DFT (PBEsol) predicts that Sr3Zr3Co2Ni2 [Cm] has a density of electronic states g(E) within roughly 0.2 eV on either side of the Fermi level of 0.984 states/eV per atom. PBE+U gives CaMn2B2O6 [I4/mcm] a lattice parameter along the a axis of 9.421 Å and a c-axis lattice parameter of 6.255 Å. DFT (r2SCAN) gives Ge2Si5C5 [Cm] (remark: doubtful) a volume per atom of 14 Å3/atom. B3LYP predicts that ordered Sn0.25Ge0.75S [Pm] (remark: doubtful) has a theoretical Eg (direct) of 1.162 eV. As measured, Sn0.25Ge0.75S (Pnma) has a smallest direct gap of 1.43 eV (nanostructure, diffuse reflectance). SevenNet-0+D3(BJ) (machine-learned potential) gives HgCdZnTe3 [P3m1] a ΔHf of -0.3 eV atom⁻¹. DFT (PBE) predicts that Pb3STe2 [I4/mmm] (remark: doubtful: it includes the strain energy of another functional's geometry) has a ΔHf of -0.4 eV atom⁻¹. DFT (PBEsol) gives YbMn2SbBi [P3m1] (+1.6% uniaxial strain along [0001], other dimensions held) (remark: doubtful) a density of electronic states g(E) within roughly 0.2 eV on either side of the Fermi level of 0.263 states/eV per atom. SevenNet-l3i5 (machine-learned potential) gives ordered In0.5Al0.5Sb [Pmn21] a lowest ω_opt(Γ) (< 0 if imaginary) of 30.42 cm^-1. MACE-MPA-0+D3(BJ) (machine-learned potential) predicts that ScInAl2O6 [Cm] (remark: without LO-TO splitting) has a highest phonon wavenumber at q = 0 (without LO–TO splitting) of 770 cm^-1. DFT (PBE) predicts that Ge3SiO8 [P2/m] (+0.8% uniaxial strain along [001]) has a total energy per atom referenced to zero strain of 0.307 meV per atom and a uniaxial stress (tension positive) of 1.575 GPa. PBEsol+U predicts that Pb2SnTiO6 [Fm-3m] (-1.5% biaxial strain in the (001) plane) has a theoretical Eg (direct) of 2.479 eV. DFT (PBEsol) gives ordered Ge0.75Si0.25 [P-4m2] a ΔHf of 0.0 eV atom⁻¹. DFT (PBE) predicts that TlInAsBr [Fmmm] (-2% biaxial strain in the (100) plane) has a volume per atom of 31 Å3/atom. DFT (PBEsol) gives a sheet of HfSeO (+2% biaxial strain in its plane) (remark: without LO-TO splitting) a highest phonon wavenumber at q = 0 (without LO–TO splitting) of 436 cm^-1. DFT (PBEsol) predicts that Pb3ZnS4 [R-3m] (at 4 GPa) has a volume change of -5.241 %. DFT (PBEsol) gives In3GaTe4 [I422] (+3% biaxial strain in the (110) plane) a volume per atom of 31 Å3/atom.